First-principles data

Task: estimate the DFT-HSE06 result for YPd2Si in Pnma.
Answer: computed band-gap energy 0.00 eV

Q: What does WC give for PdCu3 in P63/mmc?
A: The computed band-gap energy is 0.00 eV.
In the lab, PdCu3 (Fm-3m) shows a band gap of 0 eV (a metal, no gap).

Q: What does HSE03 give for the (010) surface of SrCa2Te3 in Immm (6.4 Å film)?
A: The computed band-gap energy is 2.65 eV.

Q: What does DFT-PBEsol give for the (100) face of VTe4 in P4/mcc (12.7 Å film)?
A: The computed band-gap energy is 0.00 eV.

Q: What does HSE06+D3(BJ) give for a 2D sheet of TaMoS4 in Pmma (2 layers)?
A: The computed band-gap energy is 0.00 eV.

Task: estimate the DFT-HSE06 result for the (001) face of epsilon-Cu3Sn in Pmmn (14.3 Å film).
Answer: computed band-gap energy 0.00 eV
In the lab, bulk Cu3Sn (phase not stated) shows a band gap of 0 eV (a metal, no gap).

Task: estimate the DFT-PBEsol result for the (11-20) face of Ta2AlC in R3m (4.6 Å film).
Answer: computed band-gap energy 0.00 eV
In the lab, bulk Ta2AlC (211 MAX phase, P63/mmc) shows a band gap of 0 eV (a metal, no gap).

Q: What does DFT-HSE06 give for SnGeZrF8 in Cm?
A: The computed band-gap energy is 5.38 eV.

Q: What does DFT-r2SCAN give for the (11-20) face of EuCdPb in P6_3mc (7.5 Å film)?
A: The computed band-gap energy is 0.00 eV.

Q: What does DFT-HSE06 give for the (010) face of PtPd5GeSi2 in Amm2 (5.6 Å film)?
A: The computed band-gap energy is 0.00 eV.

Q: What does DFT-HSE06 give for the (001) face of Li2O in P4_2/mnm (18.4 Å film)?
A: The computed band-gap energy is 4.49 eV.
When bulk Li2O (Fm-3m) is measured, the band gap is 8.0 eV.

Task: estimate the DFT-HSE06 result for the (10-11) face of Co5Te6 in R-3 (5.4 Å film).
Answer: computed band-gap energy 0.00 eV

Task: estimate the DFT-HSE06 result for the (001) face of ScGe in I4_1/amd (10.0 Å film).
Answer: computed band-gap energy 0.00 eV

Task: estimate the DFT-HSE06 result for the (001) surface of Zr2IrP in P21/m (21.2 Å film).
Answer: computed band-gap energy 0.00 eV

Q: What does HSE12 give for the (100) face of Zr2Ta3Ge4 in P2_1/c (13.0 Å film)?
A: The computed band-gap energy is 0.00 eV.

Q: What does DFT-HSE06 give for the (11-20) face of Ga3Al2PSb4 in R3m (4.2 Å film)?
A: The computed band-gap energy is 1.95 eV.

Task: estimate the DFT-HSE06 result for the (11-20) face of Rb2LiAlF6 in P-3m1 (5.9 Å film).
Answer: computed band-gap energy 7.44 eV

Task: estimate the DFT-HSE06 result for the (11-20) surface of CaNiO3 in R-3c (10.6 Å film).
Answer: computed band-gap energy 0.87 eV

Q: What does r2SCAN+D3(BJ)+SOC give for the (110) face of IrRh4Al5 in P4/mmm (8.4 Å film)?
A: The computed band-gap energy is 0.00 eV.

Task: estimate the DFT-HSE06 result for the (010) surface of Ca3YHf2As6 in C2/m (17.8 Å film).
Answer: computed band-gap energy 0.00 eV

Task: estimate the DFT-HSE06 result for the (110) face of Cs3IrH6 in Fm-3m (12.7 Å film).
Answer: computed band-gap energy 2.66 eV

Task: estimate the rev-vdW-DF2 result for the (10-10) face of ZrOsAs in P-62m (5.7 Å film).
Answer: computed band-gap energy 0.00 eV
As measured, bulk ZrOsAs (C22 (Fe2P type), P-62m) has a band gap of 0 eV (a metal, no gap).

Q: What does DFT-r2SCAN give for a film with its surfaces parallel to the (100) planes of FePt8 (about 8 Å thick ({110} on the underlying cubic axes))?
A: The computed band-gap energy is 0.00 eV.

Task: estimate the DFT-HSE06 result for the (101) face of Ag4Al in I4/m (10.2 Å film).
Answer: computed band-gap energy 0.00 eV